Simulation summary

At the HSE06 level, Rb2BiPaO6 (Fm-3m, cubic) shows a theoretical minimum direct energy gap of 3.07 eV.
According to HSE06, SrZnSn2O6 (P-31m, trigonal) has a theoretical minimum direct energy gap of 4.26 eV, a density ρ of 5.48 g/cm³ and a formation energy with respect to competing phases of 57 meV/atom.
According to HSE06, ZnBeGeS4 (I-4, tetragonal) has a theoretical minimum direct energy gap of 4.01 eV, a density ρ of 3.35 g/cm³ and a formation energy with respect to competing phases of 34 meV/atom.
At the r2SCAN level, SrCaAs2 (P6_3/mmc, hexagonal) shows a theoretical minimum direct energy gap of 0.09 eV.
At the r2SCAN level, Tl2BaS2 (R-3m, rhombohedral) shows a theoretical minimum direct energy gap of 1.99 eV.
At the r2SCAN+rVV10 level, CsSnI2Cl (Pnma, orthorhombic) shows a theoretical minimum direct energy gap of 2.59 eV.
According to HSE06, AgHgTaSe4 (I-4, tetragonal) has a theoretical minimum direct energy gap of 1.40 eV, a density ρ of 6.32 g/cm³ and a formation energy with respect to competing phases of 118 meV/atom.
According to HSE06, CaGa2As2 (P6_3/mmc, hexagonal) has a theoretical minimum direct energy gap of 0.73 eV.
At the HSE06 level, ottemannite (tin sesquisulfide) shows a theoretical minimum direct energy gap of 1.53 eV.
According to HSE06, Hf2N2S (P-3m1, trigonal) has a theoretical minimum direct energy gap of 3.01 eV.
At the r2SCAN+rVV10 level, NbTeI (R3m, rhombohedral) shows a theoretical minimum direct energy gap of 1.35 eV.
At the HSE06 level, Zn3O2S (Cmc21) shows a theoretical minimum direct energy gap of 2.79 eV, a density ρ of 5.09 g/cm³ and a formation energy with respect to competing phases of 49 meV/atom.
At the HSE06 level, Cs2GeBr4 (Cmcm, orthorhombic) shows a theoretical minimum direct energy gap of 1.93 eV.
According to HSE06, LiZnGaO3 (Cmc2_1, orthorhombic) has a theoretical minimum direct energy gap of 3.87 eV and a density ρ of 4.74 g/cm³.
At the HSE06 level, Li3Ge4Cl11 (C2, monoclinic) shows a theoretical minimum direct energy gap of 3.28 eV.
At the HSE06 level, CsLuMo2O8 (P-3m1, trigonal) shows a theoretical minimum direct energy gap of 5.58 eV.
According to HSE06, ZnAlSbSe (Pmm2, orthorhombic) has a theoretical minimum direct energy gap of 0.83 eV.
According to HSE06, LaCl3 (lanthanum(III) chloride) (Pm-3m, cubic) has a theoretical minimum direct energy gap of 4.45 eV. Measurements on LaCl3 (P63/m) find a band gap of 7.0 eV.
At the HSE06 level, bismoclite (bismuthyl chloride) shows a theoretical minimum direct energy gap of 4.28 eV, a theoretical Eg (with SOC) of 3.26 eV, a density ρ of 7.26 g/cm³ and a formation energy with respect to competing phases of -71 meV/atom. In the lab, it shows a smallest direct gap of 3.5 eV (298 K, optical absorption), a band gap of 3.2 eV (indirect) and a density of 7.72 g/cm³ (288 K).
At the HSE06 level, ThOS (thorium oxysulfide) (P4/nmm, tetragonal) shows a theoretical minimum direct energy gap of 2.05 eV. Measurements on ThOS (P4/nmm) find an optical gap of 2.22 eV (at an unstated temperature, by optical absorption, on a single crystal).
At the r2SCAN level, Cs2ZrF6 (cesium hexafluorozirconate) (Fm-3m, cubic) shows a theoretical minimum direct energy gap of 7.89 eV.
According to HSE06, BiCl3 (bismuth trichloride) (R-3, rhombohedral) has a theoretical minimum direct energy gap of 4.16 eV.
At the r2SCAN level, Li2ThF6 (Fm-3m) shows a theoretical minimum direct energy gap of 5.62 eV.
According to HSE06, GeSiAs2O7 (P1, triclinic) has a theoretical minimum direct energy gap of 5.86 eV.
At the HSE06 level, Ga2O3 (gallia) (Cc, monoclinic) shows a theoretical minimum direct energy gap of 4.48 eV. Measurements on Ga2O3 (β, C2/m) find a smallest direct gap of 4.9 eV (ARPES).
At the HSE06 level, NaLi3MoO5 (Cc) shows a theoretical minimum direct energy gap of 4.49 eV.
At the HSE06 level, Ca3SnH2 (Cmcm, orthorhombic) shows a theoretical minimum direct energy gap of 0.55 eV.
According to HSE06, LiAgSnS3 (Cc, monoclinic) has a theoretical minimum direct energy gap of 1.93 eV and a theoretical Eg (with SOC) of 1.92 eV.
At the HSE06 level, Cu3TaTe2S2 (Cmm2) shows a theoretical minimum direct energy gap of 2.46 eV.
At the r2SCAN level, BaAc2PdO5 (P4/mbm, tetragonal) shows a theoretical minimum direct energy gap of 2.81 eV.
At the HSE06 level, Li3BN2 (P42/mnm) shows a theoretical minimum direct energy gap of 5.24 eV.
According to HSE06, RhI3 (rhodium(III) iodide) (C2/m, monoclinic) has a theoretical minimum direct energy gap of 2.01 eV. Measurements on it find an optical gap of 1.2 eV (powder).